InHI₂ (Immm)
functional: DD-RSH-CAM with spin-orbit coupling
calculated excess of the least direct gap over the band gap by DD-RSH-CAM: 1.10 eV

actinium gold antimonide (AcAuSb₂) (P4/nmm)
functional: r2SCAN+rVV10
net magnetic moment: 0.00 μB per atom

lithium copper selenide (LiCuSe) (P4/nmm)
functional: r²SCAN
calculated band gap: 1.23 eV

CsAlMo₂O₈ (cesium aluminum molybdate) (P3̄)
functional: r²SCAN
volume: 17.7 Å³ per atom
lab value: CsAlMo2O8 (P-3m1): volume 17.87 Å³/atom (diffraction)

PtBeSi (F-43m)
functional: r²SCAN
formation energy: -0.52 eV per atom

intermetallic ScPd₂Ga (Fm3̄m)
functional: r²SCAN
width of the hyperbolic range of photon energy: 0.00 eV
chroma C*: 22
lightness L*: 68
redness a*: 21
yellowness b*: 7
least plasma energy over polarisations: 5.94 eV

Cu₂TeI (P4mm)
functional: r2SCAN+rVV10
density: 6.32 g/cm³
energy above competing phases: 19 meV/atom
cohesive energy: 3.17 eV/atom
states at Fermi level: 0.32 per eV per atom

HgGaBSe₄ (Pc)
functional: r2SCAN+rVV10
lowest optical vibration at Γ: 37 cm⁻¹
highest vibration at Γ, with the longitudinal shift: 604 cm⁻¹

Sr2Sn (Pnma)
functional: r2SCAN+rVV10
density: 4.33 g/cm³
energy above competing phases: -68 meV/atom
cohesive energy: 3.22 eV/atom
lab value: density 4.29 g/cm³ (NiSiTi type, X-ray diffraction)

NaZnSb (Pnma)
functional: HSE06+D3
calculated least direct gap: 0.87 eV
density: 5.30 g/cm³
energy above competing phases: 8 meV/atom

AcB6 (Pm-3m), wavelength: 555, thickness: 10
functional: PBEsol
redness a*: -12
yellowness b*: -12
chroma C*: 17
share of sunlight that a flat surface absorbs: 42 %
transmittance of daylight through a film 10 nm thick: 74 %
width of the hyperbolic range of photon energy: 0.00 eV

BiCd₂O₂(AsO₄) (Cmc2₁)
functional: r²SCAN
static dielectric constant: 14.9

sodium calcium copper oxide (NaCaCu₂O₄) (Amm2)
functional: r2SCAN+rVV10
density: 4.38 g/cm³
energy above competing phases: 66 meV/atom
cohesive energy: 4.43 eV/atom
states at Fermi level: 0.19 per eV per atom

Ca2AlNbO6 (R-3)
functional: r²SCAN
density: 4.43 g/cm³
energy above competing phases: 10 meV/atom
cohesive energy: 6.40 eV/atom

potassium cadmium tin sulfide (K₂CdSnS₄) (C2)
functional: r²SCAN
bulk modulus: 24 GPa

BiCdO₂I (P2₁/m)
functional: r2SCAN+D4
density: 7.17 g/cm³